r2SCAN run on Ba₄ZnTiOs₂O₁₂ (R3̄m) finished: E_form = -2.46 eV per atom
r²SCAN+U run on Sr2CrRhO6 (Cmc21) finished: E_form = -2.28 eV per atom
r2SCAN run on Zn₂Ge₃O₈ (P4₃32) finished: E_form = -1.78 eV per atom
r2SCAN run on LiIrP (P4/nmm) finished: E_form = -0.69 eV per atom
r2SCAN run on cubic Co₃O₄ finished: E_form = -1.36 eV per atom; vs experimental value: formation enthalpy = -891 kJ/mol
PBE run on BaBr2 (P-3m1) finished: E_form = -2.19 eV per atom; vs experimental value: BaBr2 (Pnma): formation enthalpy = -180.38 kcal/mol (298 K)
r²SCANh run on Mg₂OsH₄ (Cmcm) finished: E_form = -0.40 eV per atom
r²SCAN+U+rVV10 run on Mn₄AsBr₅ (Cm) finished: E_form = -0.90 eV per atom
r2SCAN run on Y₂Ni₂In (Cmmm) finished: E_form = -0.54 eV per atom
r2SCAN run on ZnIBr (I4̄2d) finished: E_form = -0.86 eV per atom
r²SCAN+rVV10 run on low-temperature Pb₃O₄ finished: E_form = -1.20 eV per atom; vs experimental value: Pb3O4 (P42/mbc): formation enthalpy = -718.6 kJ/mol (298 K, Kubaschewski thermochemical tables)
r2SCAN run on CuCrTe₂ (Fd3̄m) finished: E_form = -0.17 eV per atom